When antifluorite Na2S [Fm-3m] is calculated with r²SCAN+rVV10, the magnetic moment is 0.0 μ_B/atom.
We ran r²SCAN on Ac2InSe4I [Pbam] and found that its magnetic moment is 0.0 μ_B/atom.
When Sr4Co2Fe2O11 [R-3m] is calculated with r²SCAN, the magnetic moment is 0.0 μ_B/atom.
We ran r²SCAN on CsFeTi2Te2 [P4/mmm] (remark: the magnetic order is undecided) and found that its magnetic moment is 0.1 μ_B/atom.
When ZrIr2Sn2Sb [P3m1] is calculated with r²SCAN, the magnetic moment is 0.0 μ_B/atom.
When ReOsAl3Si [P4/mmm] is calculated with r²SCAN, the magnetic moment is 0.0 μ_B/atom.
When CsNaCuSe3 [P-62m] is calculated with r²SCAN, the magnetic moment is 0.0 μ_B/atom.
We ran GGA-PBE on Ba2CaPbH2 [Cmcm] and found that its magnetic moment is 0.0 μ_B/atom.
When La6Co13Sb [I4/mcm] is calculated with r²SCAN, the magnetic moment is 1.0 μ_B/atom.
We ran r²SCAN on RhO(OH) [R3m] and found that its magnetic moment is 0.0 μ_B/atom.
When NaInPb [P4/nmm] is calculated with r²SCAN, the magnetic moment is 0.0 μ_B/atom.
When NaFeO2 [C2] is calculated with r²SCAN+U, the magnetic moment is 0.0 μ_B/atom. As measured, NaFeO2 (R-3m) has a saturation moment per atom of 1.25 μB (in a saturating field, pulsed-field magnetization to 25 T).
We ran GGA-PBE on Ba3Rh4Sn4 [I-43m] and found that its magnetic moment is 0.0 μ_B/atom.
We ran GGA-PBE on Ni2BeSi [Fm-3m] and found that its magnetic moment is 0.0 μ_B/atom.
We ran GGA-PBE on Cr2S3 [Pbcn] and found that its magnetic moment is 1.2 μ_B/atom.
When TlTiSe2 [R3m] is calculated with r²SCAN+rVV10 (remark: the magnetic order is undecided), the magnetic moment is 0.1 μ_B/atom.
When CrNbCl6 [C2/m] is calculated with r²SCAN+U+rVV10 (remark: the magnetic order is undecided), the magnetic moment is 0.4 μ_B/atom.
We ran r²SCAN+U on KTb2NiO5 [Pnma] (remark: 4f moments left out; the magnetic order is undecided) and found that its magnetic moment is 0.1 μ_B/atom.
We ran r²SCAN on LiMnSi [P4/nmm] (remark: the magnetic order is undecided) and found that its magnetic moment is 0.0 μ_B/atom.
When La2Mn7O10 [P-1] is calculated with r²SCAN+U, the magnetic moment is 0.0 μ_B/atom.
When Al3O3(BO3) [P-1] is calculated with HSE, the magnetic moment is 0.0 μ_B/atom.
We ran r²SCAN on C2N2SBr2 [P21/m] and found that its magnetic moment is 0.0 μ_B/atom.
When RbAuAs2 [C2/m] is calculated with r²SCAN+rVV10, the magnetic moment is 0.0 μ_B/atom.
When SrNi5 [P6/mmm] is calculated with r²SCAN, the magnetic moment is 0.4 μ_B/atom.
We ran r²SCAN on Rb2LiYSb2 [P-4m2] and found that its magnetic moment is 0.0 μ_B/atom.
We ran HSEsol on Rb3BP2 [C2/c] and found that its magnetic moment is 0.0 μ_B/atom.
When Li4As2Se3 [P2/c] is calculated with r²SCAN, the magnetic moment is 0.0 μ_B/atom.
When W4CuGa2 [I4/mmm] is calculated with r²SCAN, the magnetic moment is 0.0 μ_B/atom.
We ran r²SCAN on YMn4Ni8 [P6/mmm] and found that its magnetic moment is 0.0 μ_B/atom.
When K2CoCl6 [Fm-3m] is calculated with r²SCAN+U (remark: the magnetic order is undecided), the magnetic moment is 0.3 μ_B/atom.
When Y3Pt2Sn3 [Cmcm] is calculated with r²SCAN, the magnetic moment is 0.0 μ_B/atom.
We ran GGA-PBE on Cs13Au4Bi3 [R3] and found that its magnetic moment is 0.0 μ_B/atom.